Crystal  Space group  Case  lab value  Method  Result
ZnO  R3m  -1% biaxial strain in the (10-10) plane  unstrained ZnO (phase not stated): electron mass 0.24 m_e (single crystal, bare mass, magnetic field perpendicular to c, cyclotron resonance)  r2SCAN  me* 0.18 m_e
CrV2ZnN  P4/mmm  on the lattice of CrFe2ZnN  -  PBEsol  Debye temperature derived from elastic moduli 520.2 K
CuPtF4  Immm, #71  -  -  PBEsol+DMFT  largest lasting magnetic moment of any d shell in the paramagnetic regime 0.957 Bohr magnetons; maximum instantaneous local moment of a d shell 0.994 Bohr magnetons
Al4NBi3  Amm2, #38  at 4 GPa  -  LDA  electronic DOS in a window of about ±0.2 eV centered on the Fermi energy 0.407 states/eV per atom
Co3Ti2Y  P4/mmm, #123  -  -  MACE-MPA-0 (machine-learned potential)  mean atomic volume 15 Å³/atom
Ba2P2O5  P4/mmm, #123  in the Ba2V2O5 lattice  -  HISS  calculated E_gap 0.0 eV
ordered GaTe0.5Se0.5  P-3m1, #164  -  GaTe0.5Se0.5 (alloy, monoclinic, C2/m): band gap 1.8 eV (nanostructure, photoluminescence)  evGW0@r2SCAN  calculated Eg (direct) 1.669 eV
Cd4MnSe4Te  I-4  -  -  r2SCAN+rVV10  mean atomic volume 29 Å³/atom
VSeS  Pm, #6  AFM, alternating (010) planes  -  rev-vdW-DF2  electronic DOS in a window of about ±0.4 eV centered on the Fermi energy 0.700 states/eV per atom; maximum local spin moment 0.004 Bohr magnetons; energy relative to the ferromagnetically initialized configuration 3.44 meV per V atom
Ti2ZrAl4O12  R-3, #148  -1.5% [11-20] uniaxial strain  -  r2SCAN  mean atomic volume 10 Å³/atom
GaHgMn4C2  P-6m2, #187  -  -  LDA  electronic DOS in a window of about ±0.2 eV centered on the Fermi energy 0.559 states/eV per atom; spin polarization around the Fermi energy -17.82 %; maximum local spin moment 2.149 Bohr magnetons
Pd4V3Ta  Pmm2, #25  -  -  MS0  mean atomic volume 15 Å³/atom
SrFeRhAs2  F222  F222 order  -  vdW-DF-cx  calculated E_gap 0.0 eV
ordered Sn0.625Ge0.375O  I4mm, #107  -  -  r2SCAN  me* 0.30 m_e
Ag5SbO4S  P4/nmm, #129  in the Ag5SbO4Se lattice  -  r2SCAN  average nearest-neighbor distance 2.165 Å; average of the 4 shortest interatomic distances from the S site 2.453 Å
ZnRh2Nb  Fm-3m, #225  -  -  HSE06  calculated E_gap 0.0 eV